Calculated properties

Compound	Space group	Case	Theory	Remark	Enthalpy of formation [eV atom⁻¹]	observed
Sn2GeC7	Imm2	-	PET-OMat-S (machine-learned potential)	-	1.01	-
Sn3Nb3C4Ge2	P3m1	-	rev-vdW-DF2	-	0.42	-
YTaN2F2	P-4m2	-	rev-vdW-DF2	doubtful: it includes the strain energy of another functional's geometry	-2.39	-
ZnPbO2	P4mm	-	rev-vdW-DF2	-	-1.19	-
Mg5Zn2O7	R-3m	-	MACE-MPA-0 (machine-learned potential)	-	-2.43	-
ScGaBiAlO6	R3	-	SevenNet-l3i5 (machine-learned potential)	-	-2.32	-
Pb3C2Ge	I-4m2	-	PET-OMAD-S (machine-learned potential)	-	1.18	-
TiNiSi	P-62m	-	r2SCAN	-	-0.72	-
InTe	I4/mcm	-	PBE	-	-0.29	formation enthalpy = -71.2 kJ/mol (298.15 K, direct synthesis in a calorimetric bomb)
CuAsSe2	I-42d	-	PBEsol	-	0.04	CuAsSe2 (phase not stated): formation enthalpy = -73.8 kJ/mol (298 K, EMF)
TiMoS4	P-6m2	-	r2SCAN+D3(BJ)	-	-1.22	-
FePtNi6	P4/mmm	-	LDA	doubtful: it includes the strain energy of another functional's geometry	-0.04	-
PdAuSn8	C222	-	AM05	doubtful: it includes the strain energy of another functional's geometry	-0.19	-
Na2VAlO4	C2/m	spins ferromagnetic	r2SCAN	doubtful: it includes the strain energy of another functional's geometry	-2.57	-
Ta3SbO10	P4mm	-	LDA	doubtful: it includes the strain energy of another functional's geometry	-2.58	-
Mn2CrSO7	P2_1	-	PBE+U	-	-1.87	-
NaEuCd2	P4/mmm	-	PBE	-	-0.20	-
TiNbAs2Cl2	P2/m	-	SevenNet-l3i5 (machine-learned potential)	-	-0.84	-
ZnFeGaO4	Imma	-	PBE+U	-	-1.95	-
ordered SnS0.25Se0.75	Imma	-	r2SCAN+rVV10	doubtful: it includes the strain energy of another functional's geometry	-0.48	-
NaYF4	R-3m	-	PBEsol	-	-3.68	NaYF4 (alloy, P-6): formation enthalpy = -2311 kJ/mol (298 K, oxide melt solution calorimetry)
layered perovskite LiLaNb2O7	I-4m2	-	SevenNet-l3i5 (machine-learned potential)	-	-2.74	-
InGaAl2P4	Cm	-	PBE	-	-0.46	-
La4FeRu3Si4	I-42m	-	PBEsol	-	-0.74	-
Sr2IrSnO6	P4/mmm	-	r2SCAN	doubtful: it includes the strain energy of another functional's geometry	-2.12	-
ordered CdSe0.5Te0.5	R3m	-	PET-OMat-S (machine-learned potential)	-	-0.53	-
ordered Ga0.5Al0.5N	Pmn2_1	-	RPBE	-	-0.72	-
ordered Ge0.125Si0.875	P-43m	-	r2SCAN	-	0.00	-
Ba2FeNbO6	P4/mmm	-	vdW-DF-C09	doubtful: it includes the strain energy of another functional's geometry	-2.85	-
rocksalt ZrC	-	-	SCAN	doubtful: it includes the strain energy of another functional's geometry	-1.05	formation enthalpy = -197 kJ/mol (fcc metal sublattice, 298 K)
TiSnS2Se2	P3m1	-	PBE+D3(BJ)	-	-0.80	-
Ho3Mn2O7	Cmcm	-	PBE+U	-	-3.15	-